DFT results

Formula  Space group  Case  experiment  Method  Result
monoclinic Pt3TeSSe4  No. 8  Bi substituting for Se (site 1 of 4), 1 of 12 replaced  -  r2SCAN+D3(BJ)  lattice constant a 12.19 Å; lattice constant b 3.797 Å; lattice constant c 8.499 Å; mean distance from the doped site to its 3 nearest neighbours 2.745 Å; change in volume per atom 1.061 %
ordered TiGe<sub>0.5</sub>Si<sub>1.5</sub>  C222<sub>1</sub>, #20  -  -  GGA-PBEsol  lattice constant a 8.276 Å; lattice constant b 8.562 Å; lattice constant c 4.816 Å; density 4.917 g/cm³; mean distance to the nearest neighbour 2.529 Å; shortest distance between two atoms 2.507 Å
Sb4Se3Te3  C2/m  -  -  PBE+D3(BJ)  lattice constant a 19.47 Å; lattice constant b 4.151 Å; lattice constant c 7.189 Å; density 6.371 g/cm³; mean distance to the nearest neighbour 2.892 Å; β of the conventional cell 96.79 °
B1 calcium sulfide  -  -  a = 5.67 Å (rocksalt, 298 K), density = 2.58 g/cm³ (oldhamite, specific gravity)  GGA-PBEsol  lattice constant a 5.639 Å; density 2.672 g/cm³; mean distance to the nearest neighbour 2.819 Å; shortest distance between two atoms 2.819 Å
FeCoGaAl  P4mm, #99  Cd<sub>Ga</sub>, substitution level 1/8  -  GGA-PBE  lattice constant a 2.889 Å; lattice constant c 5.788 Å; mean distance from the doped site to its 8 nearest neighbours 2.578 Å; change in volume per atom 1.851 %
ordered AlP<sub>0.5</sub>As<sub>0.5</sub>  R3m, #160  Ge<sub>As</sub>, -1.2% biaxial strain in the (0001) plane (cubic {111}), 25% Ge substitution  -  GGA-PBEsol  lattice constant a 3.894 Å; lattice constant c 19.69 Å; mean distance from the doped site to its 4 nearest neighbours 2.438 Å; change in volume per atom 1.349 %
C1b NiMnSb  -  -  a = 5.945 Å (295 K, powder X-ray diffraction), density = 7530 kg/m³ (C1_b half-Heusler)  GGA-PBE  lattice constant a 5.910 Å; density 7.575 g/cm³; mean distance to the nearest neighbour 2.559 Å; shortest distance between two atoms 2.559 Å
MnFePtNi<sub>5</sub>  P4/mmm, #123  -  -  GGA-PBEsol  lattice constant a 3.587 Å; lattice constant c 7.103 Å
Ga<sub>6</sub>P<sub>5</sub>As  Pm, #6  -  -  GGA-PBEsol  lattice constant a 6.701 Å; lattice constant b 3.873 Å; lattice constant c 9.479 Å; β of the conventional cell 90.03 °
ordered Sn<sub>0.5</sub>Ge<sub>0.5</sub>Sb  R3m, #160  Se<sub>Sb</sub> (next to 1 Ge and 3 Sn), 12.5% Se doping  -  GGA-PBEsol  lattice constant a 4.842 Å; lattice constant c 18.24 Å; mean distance from the doped site to its 4 nearest neighbours 2.771 Å; change in volume per atom -1.448 %
ordered Si<sub>0.5</sub>Ge<sub>0.5</sub>O<sub>2</sub>  P2<sub>1</sub>, #4  -  -  GGA-PBEsol  lattice constant a 4.967 Å; lattice constant b 8.466 Å; lattice constant c 5.097 Å; density 2.922 g/cm³; mean distance to the nearest neighbour 1.651 Å; β of the conventional cell 119.1 °
SnPtSe4  C2/c  -  -  PBE+D3(BJ)  lattice constant a 10.88 Å; lattice constant b 7.596 Å; lattice constant c 6.597 Å; density 7.676 g/cm³; mean distance to the nearest neighbour 2.553 Å; β of the conventional cell 90.25 °